DFT results

| Formula | Space group | Case | experiment | Method | Calculated VBM–CBM gap [eV] |
|---|---|---|---|---|---|
| LiGaO2 | P41212 | (001) surface, 4.8 Å film | bulk LiGaO2 (Pna21): band gap 5.6 eV (powder, optical band gap) | HSE06@PBE | 4.2 |
| ordered Zr0.5Ti0.5O2 | C2/m, No. 12 | - | Zr0.5Ti0.5O2 (alloy, Pbcn): band gap 3.65 eV (diffuse reflectance at room temperature) | PBEsol | 3.2 |
| (100)-oriented alpha-cristobalite silicon(IV) oxide surface | P4_12_12, No. 92 | 7.6 Å film | bulk SiO2 (phase not stated): band gap 9.0 eV (indirect) | PBE0@PBE | 8.3 |
| Bi2Se3 (dibismuth triselenide) | Pnma, No. 62 | (100)-oriented surface, 5.8 Å film | bulk Bi2Se3 (tetradymite, R-3m): band gap 0.27 eV (298 K) | PBEsol | 1.0 |